When K3 Nb1 O8 (I-42m, #121) is calculated with hybrid DFT (HSE06), the calculated lowest direct bandgap is 4.78 eV and the calculated Eg^SOC is 4.64 eV.
We ran hybrid DFT (HSE06) on ordered Ta0.5Nb0.5O2 (C2/m, #12) and found that its calculated lowest direct bandgap is 1.15 eV and its calculated Eg^SOC is 0.84 eV.
When I1 S1 Sm1 (R-3m, #166) is calculated with hybrid DFT (HSE06) (remark: 4f levels left out), the calculated lowest direct bandgap is 3.60 eV and the calculated Eg^SOC is 3.17 eV.
When Cu2 S2 Si1 Te1 (Imm2, #44) is calculated with hybrid DFT (HSE06), the calculated lowest direct bandgap is 1.89 eV and the calculated Eg^SOC is 1.54 eV.
When Mg3ZnTe4 (P-43m) is calculated with hybrid DFT (HSE06), the calculated lowest direct bandgap is 2.82 eV and the calculated Eg^SOC is 2.52 eV.
We ran hybrid DFT (HSE06) on ZnBeTe2 (P-4m2) and found that its calculated lowest direct bandgap is 2.81 eV and its calculated Eg^SOC is 2.24 eV.
When Ruddlesden-Popper Ba2ZrO4 (I4/mmm, #139) is calculated with hybrid DFT (HSE06), the calculated lowest direct bandgap is 4.79 eV and the calculated Eg^SOC is 4.61 eV.
We ran hybrid DFT (HSE06) on TbBiV2O8 (I-4m2) (remark: 4f levels left out) and found that its calculated lowest direct bandgap is 4.54 eV. In the lab, TbBiV2O8 (alloy, I41/amd) shows a band gap of 2.62 eV (diffuse reflectance).
When pyrochlore Lu2Sn2O7 is calculated with hybrid DFT (HSE06), the calculated lowest direct bandgap is 4.42 eV and the calculated Eg^SOC is 4.40 eV.
When Cd4Te3Se (P-43m) is calculated with hybrid DFT (HSE06), the calculated lowest direct bandgap is 1.44 eV and the calculated Eg^SOC is 1.17 eV.
When Bi6 O19 Sr4 (I23, #197) is calculated with r2SCANh, the calculated lowest direct bandgap is 1.52 eV, the calculated Eg^SOC is 1.56 eV, the mass per unit volume is 6.96 g cm⁻³ and the formation energy with respect to competing phases is 71 meV per atom.
We ran hybrid DFT (HSE06) on Mg3 Mo1 O6 (R-3, #148) and found that its calculated lowest direct bandgap is 3.95 eV.